Calculated properties

La2B3C (Imm2) was studied in HSE06, where its density of states within about 0.2 eV of the Fermi energy equals 0.220 states/eV per atom.

BeCu₂GeTe₄ (I4̄2m) was studied in LDA, where its density of states within about 0.2 eV of the Fermi energy equals 0.177 states/eV per atom.

Within BEEF-vdW, HgHfPd (P4/nmm) is found to have a density of states within about 0.2 eV of the Fermi energy of 0.597 states/eV per atom.

TaNbSi2C4 (P3m1) (-4.5% biaxial strain in the (10-10) plane) was studied in LDA (remark: doubtful), where its density of states within about 0.2 eV of the Fermi energy equals 0.316 states/eV per atom.

Within PBEsol+SOC, Hf₂TaS₂Se₄ (P3m1) is found to have a density of states within about 0.2 eV of the Fermi energy of 0.317 states/eV per atom.

Within r2SCAN-L, Zr₃S₄Te₂ (P3̄m1) is found to have a density of states within about 0.2 eV of the Fermi energy of 0.218 states/eV per atom.

TaNi₄Al₅ (P4/mmm) was studied in r2SCAN+rVV10, where its density of states within about 0.2 eV of the Fermi energy equals 0.367 states/eV per atom.

Within PBEsol, YAuCuSi2 (I-4m2) is found to have a density of states within about 0.2 eV of the Fermi energy of 0.207 states/eV per atom, an isotropic shear modulus μ (Hill approximation) of 66.36 GPa, a Young's modulus (Voigt–Reuss–Hill average) of 170.2 GPa, a C11 of 202.0 GPa, a C12 of 69.69 GPa and a C13 of 101.3 GPa.

In experiments on Mn2PtPd (P4/mmm), the ordered moment is 4.093 μB (L1_0 (CuAu-I type), Pt/Pd disordered, for Mn, 296 K, neutron powder diffraction). Within r2SCAN, Mn₂PtPd (P4/mmm) (remark: not the ground state) is found to have a density of states within about 0.2 eV of the Fermi energy of 0.275 states/eV per atom, a Fermi-surface average of vF of 8.414 10⁵ m/s, a spin polarization around the Fermi energy of -10.90 % and a largest local spin magnetic moment μ_spin of 4.215 μ_B.

LiPtIn₂ (Fm3̄m) was studied in r2SCAN, where its density of states within about 0.2 eV of the Fermi energy equals 0.228 states/eV per atom, its Fermi-surface average of vF equals 11.97 10⁵ m/s, its ħω_p (directional average) equals 7.182 eV and its orientationally averaged ρλ figure of merit equals 12.05 10⁻¹⁶ Ω m².

Within PBEsol, NbFe₂Ni (P4/mmm) (pressure: 2.5 GPa) is found to have a density of states within about 0.2 eV of the Fermi energy of 0.838 states/eV per atom, a Fermi-surface average of vF of 3.105 10⁵ m/s, a spin polarization around the Fermi energy of -37.55 % and a largest local spin magnetic moment μ_spin of 1.484 μ_B.

CaCu₂Sn₂ (C2/m) (in the SrCu₂Sn₂ lattice) was studied in SG4, where its density of states within about 0.2 eV of the Fermi energy equals 0.383 states/eV per atom.

Sn₃Se₄Te₂ (P3m1) (pressure: 1 GPa) was studied in r2SCAN+D3(BJ), where its density of states within about 0.2 eV of the Fermi energy equals 0.155 states/eV per atom.

Y₃GeTe₂ (P3̄m1) was studied in LDA, where its density of states within about 0.2 eV of the Fermi energy equals 0.356 states/eV per atom.

SnSi₂ (Imma) ((001) in-plane biaxial strain of -2.25%) was studied in rSCAN, where its density of states within about 0.2 eV of the Fermi energy equals 0.124 states/eV per atom.

Within r2SCAN, Ca4Pd4ZnCd (C2/m) is found to have a density of states within about 0.2 eV of the Fermi energy of 0.400 states/eV per atom.

Within HSE06, HfRhCuSi₂ (I4̄m2) is found to have a density of states within about 0.2 eV of the Fermi energy of 0.296 states/eV per atom.

Within rev-vdW-DF2, Zr₃C₂ (P3̄m1) is found to have a density of states within about 0.2 eV of the Fermi energy of 0.508 states/eV per atom.

Within LDA, InTeS (Cmcm) (at 4.5 GPa) is found to have a density of states within about 0.2 eV of the Fermi energy of 0.219 states/eV per atom.

TiAuAl₂ (P4/mmm) was studied in LDA, where its density of states within about 0.2 eV of the Fermi energy equals 0.464 states/eV per atom and its Fermi-surface average of vF equals 4.964 10⁵ m/s.

Within r2SCAN+D4, CdAg (P4/nmm) is found to have a density of states within about 0.2 eV of the Fermi energy of 0.250 states/eV per atom and a Fermi-surface average of vF of 13.13 10⁵ m/s.

Within OFR2, Ta₄AuC₂S (P6̄m2) is found to have a density of states within about 0.2 eV of the Fermi energy of 0.327 states/eV per atom.

Within rVV10, NiPtAl₂ (P4/mmm) (+1.6% [001] uniaxial strain, lateral dimensions fixed) is found to have a density of states within about 0.2 eV of the Fermi energy of 0.457 states/eV per atom, a Fermi-surface average of vF of 6.169 10⁵ m/s, a strain energy Es of 2.268 meV per atom and a uniaxial stress (tension positive) of 3.083 GPa.

ScV₂N₃ (Immm) (in the ScTi₂N₃ lattice) was studied in BEEF-vdW, where its density of states within about 0.2 eV of the Fermi energy equals 0.728 states/eV per atom.

Within TM, cubic titanium trialuminide ([110], [001] shear strain component = +4.5%) is found to have a density of states within about 0.2 eV of the Fermi energy of 0.580 states/eV per atom, a Fermi-surface average of vF of 5.089 10⁵ m/s, a strain energy Es of 9.164 meV per atom and a σ_shear of 4.234 GPa.

Within HSE06, Nb₃Ru₄Cu (I4/mmm) is found to have a density of states within about 0.2 eV of the Fermi energy of 0.182 states/eV per atom, an isotropic shear modulus μ (Hill approximation) of 124.1 GPa, a Young's modulus (Voigt–Reuss–Hill average) of 320.4 GPa, a C11 of 434.5 GPa, a C12 of 167.7 GPa and a C13 of 172.4 GPa.

Experiment gives ScCo2Sn (Fm-3m) at ambient pressure an ordered moment of 0.55 μB (for Co, magnetization at 5 K). Within HSE06, ScCo2Sn (Fm-3m) (at 5 GPa) is found to have a density of states within about 0.2 eV of the Fermi energy of 0.549 states/eV per atom, a spin polarization around the Fermi energy of -59.26 % and a largest local spin magnetic moment μ_spin of 1.747 μ_B.

SrCaLa₂Au (P4/mmm) was studied in r2SCAN, where its density of states within about 0.2 eV of the Fermi energy equals 1.464 states/eV per atom, its ħω_p (directional average) equals 2.787 eV, its basal-plane Drude plasma energy ħω_p equals 3.015 eV, its bare c-axis plasma frequency ωp,c equals 2.264 eV, its orientationally averaged ρλ figure of merit equals 20.71 10⁻¹⁶ Ω m² and its ρλ perpendicular to the c-axis equals 18.72 10⁻¹⁶ Ω m².

Within v2-sregTM, tungsten diarsenide (WAs₂) (P6₄22) is found to have a density of states within about 0.2 eV of the Fermi energy of 0.470 states/eV per atom.

ordered ZrS₁.₅Te₀.₅ (P3m1) ((0001) in-plane biaxial strain of -1%) was studied in HSE06, where its density of states within about 0.2 eV of the Fermi energy equals 0.172 states/eV per atom.

Within PBEsol, Ta₂Nb₂AsBi₃ (Pmm2) is found to have a density of states within about 0.2 eV of the Fermi energy of 0.275 states/eV per atom, an isotropic shear modulus μ (Hill approximation) of 56.79 GPa, a Young's modulus (Voigt–Reuss–Hill average) of 149.3 GPa, a Poisson's ratio (Hill) of 0.315, a longitudinal sound speed in the polycrystalline material of 4.134 km s⁻¹ and a transverse acoustic velocity vT in polycrystalline form of 2.150 km s⁻¹.

Within r2SCAN, ScAgAlSn (Pmmm) (in the ScAgGaSn lattice) is found to have a density of states within about 0.2 eV of the Fermi energy of 0.318 states/eV per atom, a Fermi-surface average of vF of 7.725 10⁵ m/s, a ħω_p (directional average) of 5.361 eV and an orientationally averaged ρλ figure of merit of 14.91 10⁻¹⁶ Ω m².